Computed values

Calculations on Fe2B (C2/m) with r2SCAN yield a lowest q = 0 optical phonon frequency ν_opt (minus sign if imaginary) of 199.0 cm-1.

With HISS, we obtain for Sc3Pb2 (#166) a volume of 27.2 Å³ per atom.

Calculations on B2AsN (#115) (at 2 GPa) with r2SCAN+D4 yield a volume of 9.4 Å³ per atom.

With r2SCAN, we obtain for La4Au3Li (#123) an average DOS within approximately ±0.2 eV of the Fermi level of 0.841 states/eV per atom, a Hill shear modulus of 17.12 GPa, a polycrystalline Young's modulus (Hill) of 45.67 GPa, an elastic tensor component C11 of 74.12 GPa, an elastic tensor component C12 of 38.27 GPa and an elastic tensor component C13 of 34.40 GPa.

With HSE06, we obtain for Y2Sc2InN5 (Immm) a lattice parameter a of 3.314 Å, a lattice constant b of 4.694 Å, a lattice parameter c of 16.58 Å, a density of 5.829 g/cm³ and an avg. NN distance rNN of 2.302 Å.

Calculations on Mg5NiO6 (#12) with r2SCAN yield a lowest q = 0 optical phonon frequency ν_opt (minus sign if imaginary) of 235.4 cm-1.

Calculations on TiW2C2 (#71) with r2SCAN yield a formation enthalpy of -0.37 eV per atom.

With PBEsol, we obtain for Pt2CdCu (#123) an elastic tensor component C13 of 176.8 GPa, an elastic tensor component C33 of 227.4 GPa, an elastic tensor component C44 of 85.52 GPa, a free-carrier plasma energy averaged over all directions of 6.644 eV, an ωp (basal plane) of 6.784 eV and a Drude ħω_p (c-axis component) of 6.356 eV.

With HSE06, we obtain for Mn5FeAl3 (#42) (remark: doubtful: a missing or small moment may come from starting with too little spin, or none) a volume of 11.1 Å³ per atom.

With HSE06, we obtain for KNa4CuO2Se (P4/mmm) (+1.5% uniaxial strain along [001]) a calculated band gap Eg of 2.75 eV.

Calculations on K2CaSn2S4 (C2/m) (+3.6% biaxial strain in the (100) plane, other dimensions held) with HSE06 yield a calculated minimum direct band gap of 1.632 eV.

With LDA, we obtain for NaMgAs (#216) (on the lattice of NaMgSb) a calculated band gap Eg of 0.24 eV.

With rVV10, we obtain for Ti2NbGe2Si4 (#21) a volume of 15.3 Å³ per atom.

Calculations on SrGaB2O6 (R-3) (-1% biaxial strain in the (0001) plane) with HSE06 yield a volume of 11.3 Å³ per atom.

Experiment gives BaBiO2Cl (Cmcm) a band gap of 3.71 eV (powder, UV-vis diffuse reflectance). Calculations on BaBiO2Cl (#107) with PBEsol yield a calculated band gap Eg of 1.78 eV.

With PBEsol+SOC, we obtain for HfV2S3Se3 (#156) (on the lattice of HfSn2S3Se3) a net magnetic moment μ of 0.25 μB per atom.

Experiment gives ScZn (Pm-3m) a = 3.35 Å (diffraction). Calculations on B2 ScZn with r2SCAN yield a density of 4.960 g/cm³, an avg. NN distance rNN of 2.884 Å, a lattice parameter a of 3.330 Å and a ⟨d⟩ from the Sc site to its 8 NNs of 2.884 Å.

Calculations on V4ReCu3As4 (#107) with HSEsol yield an average DOS within approximately ±0.4 eV of the Fermi level of 0.364 states/eV per atom.

Calculations on Sr2GaAuN (P4/mmm) with PET-OMat-S (machine-learned potential) yield an elastic tensor component C44 of 22.92 GPa, a Poisson's ratio (Voigt–Reuss–Hill average) of 0.281, a longitudinal sound velocity vl (polycrystalline) of 3.436 km s⁻¹, a polycrystalline transverse sound velocity of 1.897 km s⁻¹ and a Debye temperature derived from elastic moduli of 220.0 K.

Calculations on TiRh2Cu (P4/mmm) with PBEsol yield a ρ × λ (directional average) of 9.307 10⁻¹⁶ Ω m², an in-plane ρλ product of 7.915 10⁻¹⁶ Ω m², a ρλ along the c-axis of 14.36 10⁻¹⁶ Ω m², a Poisson's ratio (Voigt–Reuss–Hill average) of 0.313, a longitudinal sound velocity vl (polycrystalline) of 5.982 km s⁻¹ and a polycrystalline transverse sound velocity of 3.123 km s⁻¹.

With r2SCAN, we obtain for VSe2 (R3m) (at 2 GPa) a net magnetic moment μ of 0.33 μB per atom.

With r2SCAN, we obtain for GdSnAl3 (#107) (on the lattice of GdGaAl3) a lowest q = 0 optical phonon frequency ν_opt (minus sign if imaginary) of 72.33 cm-1.

Calculations on MgSb2 (#71) with PBEsol yield a volume of 25.6 Å³ per atom.

With PBEsol, we obtain for Sc2AsSe (#166) a volume of 19.8 Å³ per atom.